{"compound": "monoclinic ordered TiSi₀.₆₂₅Ge₀.₃₇₅", "space_group": "C2/m", "system": "ε_biax = -3% in the (100) plane", "method": "WC", "calculated band-gap energy [eV]": 0.00}
{"compound": "Na3Bi2", "space_group": "C2/c", "system": "+1.2% uniaxial strain along [100]", "method": "GGA-PBE", "remark": "doubtful", "electronic density of states near the Fermi level (within about 0.2 eV) [states/eV per atom]": 0.296}
{"compound": "trigonal GeSi₂", "space_group": "P3̄m1", "system": "ε_biax = -2% in the (0001) plane", "method": "r²SCAN", "remark": "without LO-TO splitting", "maximum zone-center phonon frequency (no LO-TO splitting) [cm^-1]": 511}
{"compound": "hexagonal boron nitride (BN)", "space_group": "P6̄m2", "system": "[112̄0] axis strained uniaxially by -3%", "method": "LDA", "lowest Γ-point phonon frequency excluding acoustic modes (imaginary reported as negative) [cm^-1]": 34.71}
{"compound": "Al", "space_group": "Fm-3m", "method": "MACE-MPA-0 (machine-learned potential)", "longitudinal wave speed c_L in a polycrystal [km s⁻¹]": 6.599, "shear sound speed (polycrystalline) [km s⁻¹]": 3.183, "elastic Debye temperature θ_D [K]": 418.7, "measured": "longitudinal speed of sound = 6.32 km/s (at 5 MHz), transverse speed of sound = 3040 m/s (298 K, rolled), Debye temperature = 420 K (approximate value)"}
{"compound": "orthorhombic HfIrSi₂", "space_group": "Pmma", "method": "PET-OMat-S (machine-learned potential)", "lowest Γ-point phonon frequency excluding acoustic modes (imaginary reported as negative) [cm^-1]": 21.62}
{"compound": "fluorite CdF2", "space_group": "Fm-3m", "method": "PET-OMAD-S (machine-learned potential)", "cell volume per atom [Å^3/atom]": 13.1, "measured": "volume = 13.03 Å³/atom (diffraction)"}
{"compound": "trigonal ZrGeSi₂O₈", "space_group": "P3m1", "method": "rigid-ion Morse (force field)", "lowest Γ-point phonon frequency excluding acoustic modes (imaginary reported as negative) [cm^-1]": -150.5}
{"compound": "hafnium disulphide (HfS₂)", "system": "sheet", "method": "GGA-PBE", "lowest Γ-point phonon frequency excluding acoustic modes (imaginary reported as negative) [cm^-1]": 146.3}
{"compound": "RuCo2PtAl4", "space_group": "Cmmm", "method": "revPBE", "electronic density of states near the Fermi level (within about 0.2 eV) [states/eV per atom]": 0.363}
{"compound": "tetragonal Mn₄FeNi₅", "space_group": "P4/mmm", "method": "GGA-PBE", "electronic density of states near the Fermi level (within about 0.2 eV) [states/eV per atom]": 0.713, "spin polarization near the Fermi level [%]": -57.92, "max. atomic spin moment m_s [Bohr magnetons]": 3.541}
{"compound": "hexagonal LaCeBr₆", "space_group": "P6̄", "system": "[112̄0] axis strained uniaxially by -2%", "method": "GGA-PBE", "max. atomic spin moment m_s [Bohr magnetons]": 0.957, "total energy per atom referenced to zero strain [meV/atom]": 1.005, "uniaxial tensile stress (negative in compression) [GPa]": -0.449}
{"compound": "AuTlSe2", "space_group": "I-4m2", "system": "-0.5% biaxial strain in the (001) plane", "method": "GGA-PBEsol", "calculated band-gap energy [eV]": 0.00}
{"compound": "rhombohedral SrP₂V₂O₈", "space_group": "R3̄", "method": "PBE+U", "max. atomic spin moment m_s [Bohr magnetons]": 2.610}
{"compound": "monoclinic TaNbO₅", "space_group": "C2/m", "system": "at 6 GPa", "method": "r²SCAN", "longest O–neighbour distance in the first coordination sphere [Å]": 2.157, "volumetric strain [%]": -2.531}
{"compound": "triclinic TaNb₂WO₈", "space_group": "P1̄", "system": "[010] axis strained uniaxially by -2%", "method": "GGA-PBEsol", "electronic density of states near the Fermi level (within about 0.4 eV) [states/eV per atom]": 0.419, "total energy per atom referenced to zero strain [meV/atom]": 4.378, "uniaxial tensile stress (negative in compression) [GPa]": -6.405}
{"compound": "trigonal ordered Hf₀.₂Ti₀.₈Se₂", "space_group": "P3̄m1", "system": "at 6 GPa", "method": "PBE+D3(BJ)", "unit cell dimension a [Å]": 3.430, "cell parameter along the c axis [Å]": 28.13, "crystal density [g/cc]": 6.718, "average distance from each atom to its closest neighbor [Å]": 2.532, "minimum distance from Hf to its nearest neighbors [Å]": 2.607, "longest Hf–neighbour distance in the first coordination sphere [Å]": 2.607}
{"compound": "monoclinic KTlCoO₂", "space_group": "C2/c", "method": "PBE+U", "magnetic moment [μB/atom]": 0.00}
{"compound": "trigonal HfPtS₂Se₂", "space_group": "P3m1", "system": "uniaxial ε_[11̄00] = +2%, ε_⊥ = 0", "method": "GLLB-SC", "orientationally averaged effective hole mass (harmonic average) [m_e]": 1.320}
{"compound": "orthorhombic Zr₃MoN₄", "space_group": "Cmmm", "method": "GGA-PBE", "electronic density of states near the Fermi level (within about 0.2 eV) [states/eV per atom]": 0.306}
{"compound": "CuBiO2", "space_group": "P3m1", "method": "GGA-PBE", "lowest Γ-point phonon frequency excluding acoustic modes (imaginary reported as negative) [cm^-1]": -160.8}
{"compound": "monoclinic MnFeF₅", "space_group": "C2/c", "method": "PBE+U", "ΔH_f [eV atom⁻¹]": -2.79}
{"compound": "orthorhombic HfTi₃Se₅O₃", "space_group": "Pmm2", "system": "at 9 GPa", "method": "GGA-PBEsol", "cell volume per atom [Å^3/atom]": 17.1}
{"compound": "rhombohedral ordered Hf₀.₅Zr₀.₅N", "space_group": "R3̄m", "method": "GGA-PBEsol", "cell volume per atom [Å^3/atom]": 11.6}